According to TASK, the (001) surface of CuAu<sub>2</sub> in I4/mmm (5.7 Å film) has a work function of 4.50 eV.
According to HSE12s, an ultrathin sheet of Ga<sub>6</sub>Te<sub>3</sub>SeS<sub>2</sub> in Cm (2 layers) has a calculated E<sub>g</sub> (direct) of 2.242 eV.
According to GW (G0W0 from r²SCAN), the (100) surface of CaZrV2O8 in I-4m2 (3.5 Å film) has a calculated E<sub>g</sub> (direct) of 6.257 eV.
At the HISS level, In substituting for Sc (site 1 of 3) in Sc5Ti3N8 in R-3m (10% In) shows a DOS within ~0.4 eV of E<sub>F</sub> of 0.190 states/eV per atom.
According to r²SCAN+D4, Hg substituting for Al in rhombohedral LaAlO3 in R-3c (1 in 14) has a net spin magnetization integrated over the cell of 1 μ_B and a maximum site-projected spin moment of 0.252 μ_B.
At the HSE06 level, the (10-10) surface of Ca2RuGa3 in P63/mmc (4.7 Å film) shows a calculated electronic band gap of 0.00 eV.
At the HSE06 level, a neutral Na interstitial in KNa2Ag3P2 in R-3m (32-atom cell, from the pure elements) (remark: doubtful: it includes the strain energy of another functional's geometry) shows a defect formation enthalpy ΔH<sub>f</sub> of 1.30 eV.
At the optB86b-vdW level, the (100) surface of Sr4PbS5 in I4/mmm (8.4 Å film) (remark: doubtful: it includes the strain energy of another functional's geometry) shows a surface energy per unit area of 0.90 J/m².
According to PBEsol, the (100) surface of TaYGe in P4/nmm (4.0 Å film) has a work function of 3.32 eV.
At the HISS level, trirutile VTa<sub>2</sub>O<sub>6</sub> (remark: not the ground state; doubtful) shows a calculated maximum gap around the Fermi energy of 2.391 eV.
At the PBEsol level, Ge-site Zn (Zn<sub>Ge</sub>) (site 2 of 2) in AuSr<sub>2</sub>Ge<sub>3</sub> in Fmmm (1 in 12) shows an energy of substitution of 0.45 eV.
At the B1WC level, a neutral Sb vacancy (V<sub>Sb</sub>) in ordered InAs<sub>0.5</sub>Sb<sub>0.5</sub> in Pmc2<sub>1</sub> (32-atom cell) (remark: doubtful: the k-mesh, or the interpolation on it, may be too coarse) shows a calculated maximum gap around the Fermi energy of 0.497 eV, a calculated HOMO-LUMO energy gap ΔE<sub>HL</sub> of 0.497 eV and a net spin magnetization integrated over the cell of 1 μ_B. In experiments on InAs0.5Sb0.5 (alloy, zinc blende, F-43m), the band gap is 0.11 eV (film, 5 K, magneto-infrared transmission).
At the r2SCAN level, the (010) surface of FeB4 in Pnnm (7.9 Å film) shows a magnetic moment per atom of 0.11 μB per atom.
At the HSE06 level, the (100) surface of HgPb<sub>2</sub>S<sub>3</sub> in C2/m (12.0 Å film) shows a calculated E<sub>g</sub> (direct) of 1.845 eV.
At the r2SCAN level, Cd-site Na (Na<sub>Cd</sub>) in zincblende cadmium(II) telluride (1 in 16) shows an a of 6.572 Å, an avg. dopant–NN distance (4 neighbors) of 2.966 Å and a relative change in mean atomic volume of 0.656 %.
According to HSE06, As-site Ge (Ge<sub>As</sub>) (site 1 of 4) in Al<sub>4</sub>CdAs<sub>4</sub>Se in R3m (1 in 16) (remark: doubtful: it includes the strain energy of another functional's geometry) has an energy of substitution of 2.28 eV.
According to HSE06, the (101) surface of Au<sub>4</sub>RhY<sub>5</sub> in P4/mmm (10.3 Å film) has a work function of 3.58 eV.
According to r2SCAN, K substituting for Rb (site 1 of 2) in RbSe in P31m (1 in 18) has an a of 9.315 Å, a c-axis length of 6.249 Å, an avg. dopant–NN distance (6 neighbors) of 3.378 Å and a relative change in mean atomic volume of -0.612 %.
At the r²SCANh level, ordered Al₀.₅In₀.₂₅Ga₀.₂₅N in I-4, #82 shows a calculated electronic band gap of 3.26 eV.
At the HSE06 level, the (100) surface of ZnHg<sub>2</sub>S<sub>3</sub> in Cmc2<sub>1</sub> (18.1 Å film) shows a CBM depth below vacuum of 4.58 eV.
At the LAK level, Rh2NiInB in P4/mmm (remark: doubtful: the average over energy may be far from the value at the Fermi level itself, and can even change the other way) shows a DOS within ~0.4 eV of E<sub>F</sub> of 0.341 states/eV per atom.
According to PBEsol, Al<sub>2</sub>Cu<sub>2</sub>S<sub>3</sub>Te in C2 has a harmonic mean of the directional hole effective masses of 0.421 m₀, a Hill shear modulus of 32.10 GPa, a modulus of elasticity (Hill average) of 84.92 GPa, a polycrystalline Poisson's ratio ν (Hill average) of 0.323, a longitudinal wave speed c<sub>L</sub> in a polycrystal of 5.403 km s⁻¹ and a transverse acoustic velocity v<sub>T</sub> in polycrystalline form of 2.764 km s⁻¹.
At the HSE06 level, a neutral O vacancy (site 1 of 4) in LaTi2AlO6 in Pmc21 (40-atom cell) shows a DOS within ~0.4 eV of E<sub>F</sub> of 0.244 states/eV per atom.
At the r2SCAN level, AgLa<sub>2</sub>F<sub>8</sub> in C2/m shows a cell volume per atom of 16.6 Å³/atom.